cesium nitrate (Pmmn) was studied in r2SCAN, where its average volume per atom equals 17.4 Å^3/atom. Measurements on CsNO3 (P31) find a volume of 18.00 Å³/atom (diffraction).
Within MVS, L12 FePt3 (Pm-3m) (-0.8% biaxial strain in the (001) plane) (remark: not the ground state) is found to have a density of states within about 0.2 eV of the Fermi energy of 0.600 states/eV per atom, an average Fermi velocity of 4.499 10⁵ m/s, a degree of spin polarisation around E_F of -54.57 % and a largest atomic spin magnetic moment of 3.507 μB. In the lab, unstrained FePt3 (Cu3Au type, Pm-3m) shows an ordered moment of 3.3 μB (for Fe, 0 K, saturation moment).
Within GFN1-xTB (tight binding), Ag2CdI4 (I-42m) (+2.4% biaxial strain in the (100) plane, other dimensions held) (remark: without LO-TO splitting) is found to have a highest Γ-point phonon frequency of 151 cm^-1.
ZrAuAl (P63/mmc) (+3% uniaxial strain along [11-20], other dimensions held) was studied in PBEsol, where its lowest zone-centre optic mode frequency (negative when imaginary) equals -44.92 cm^-1.
Sr₂TaNbF₁₄ (Pm) ((001)-plane biaxial strain: +1.5%, cell clamped out of plane) was studied in r2SCAN, where its lowest zone-centre optic mode frequency (negative when imaginary) equals 52.16 cm^-1, its average ε_∞ equals 2.397 and its isotropically averaged refractive index n(λ → ∞) equals 1.548.
LiPd₅As (P4/mmm) was studied in HSE06 (remark: without LO-TO splitting), where its highest Γ-point phonon frequency equals 311 cm^-1.
Within DD-r2SCANH+SOC, lithium metasilicate (Cc) is found to have a computed energy band gap of 9.57 eV.
Within HISS, HfGeS₂ (R3̄m) is found to have a lowest zone-centre optic mode frequency (negative when imaginary) of 48.32 cm^-1.
Within PBEsol, Mg₂Zn₄TeSSe₄ (C2/m) (constrained to the Mg₂Cd₄TeSSe₄ lattice) is found to have a lowest zone-centre optic mode frequency (negative when imaginary) of -116.0 cm^-1.
Within PBEsol, Li₃CrMo₂O₆ (C2/m) (remark: not the ground state) is found to have a density of states within about 0.4 eV of the Fermi energy of 0.213 states/eV per atom, a degree of spin polarisation around E_F of -18.20 % and a largest atomic spin magnetic moment of 1.733 μB.
Within PET-MAD-S 1.6 (machine-learned potential), CaCd₂ZnTe₄ (I4̄) is found to have an elastic constant C44 of 14.82 GPa, a ν_H of 0.366, a v_L (polycrystal) of 3.279 km s⁻¹, a polycrystalline transverse sound velocity of 1.505 km s⁻¹ and a Debye temperature derived from elastic moduli of 153.8 K.
Within r2SCAN, Cu3Au-type VPt₃ (-1% [111] uniaxial strain) (remark: doubtful) is found to have a magnetic moment of 0.33 μB per atom. In the lab, unstrained VPt3 (Pm-3m) shows a saturation moment per atom of 0.025 μB (4.2 K, high-field magnetization to 150 kOe).
Li₅Cu (P4/mmm) was studied in PET-OMAD-S (machine-learned potential), where its lowest zone-centre optic mode frequency (negative when imaginary) equals 80.22 cm^-1.
MoSTe (Cm) (+1.5% [010] uniaxial strain) was studied in PET-OMat-S+D3(BJ) (machine-learned potential), where its lowest zone-centre optic mode frequency (negative when imaginary) equals 83.29 cm^-1.
Within PBEsol, barium hafnium sulfide (Cmmm) is found to have a lowest zone-centre optic mode frequency (negative when imaginary) of 42.99 cm^-1.
TiZn₅ (Cmmm) was studied in r2SCAN, where its ΔE_f equals -0.14 eV atom⁻¹.
Within GFN1-xTB (tight binding), Pb₃CdSe₄ (C2/m) is found to have a lowest zone-centre optic mode frequency (negative when imaginary) of 52.74 cm^-1.
Cd₂HfO₄ (C2/m) was studied in PBEsol, where its static relative permittivity equals 21.8.
Within r2SCAN, HgCd₅S₃Se₃ (P3m1) is found to have an average volume per atom of 27.2 Å^3/atom.
Zr₂PtAl₃ (P3m1) was studied in r2SCAN (remark: without LO-TO splitting), where its highest Γ-point phonon frequency equals 353 cm^-1.
Within HSE06, Rb₂V₂Br₅Cl (Amm2) (remark: not the ground state; without LO-TO splitting) is found to have a highest Γ-point phonon frequency of 290 cm^-1.
Within r2SCAN, TaW (P2₁/m) is found to have an electron-phonon coupling constant λ of 0.439 and an electronic mean free path at T = 300 K of 9.382 nm.
KNaTeBrCl₅ (P1) was studied in PBEsol, where its modulus of rigidity (Hill average) equals 3.94 GPa, its Hill-averaged Young's modulus equals 10.54 GPa, its highest Gamma-point phonon wavenumber of the calculated cell equals 265.4 cm^-1, its mixing energy relative to KNaTeBr₆ and KNaTeCl₆ in the P312 structure equals 0.108 meV/atom, its ν_H equals 0.337 and its v_L (polycrystal) equals 2.488 km s⁻¹.
Gd₂B (R3̄m) was studied in r2SCAN, where its ΔE_f equals 0.02 eV atom⁻¹.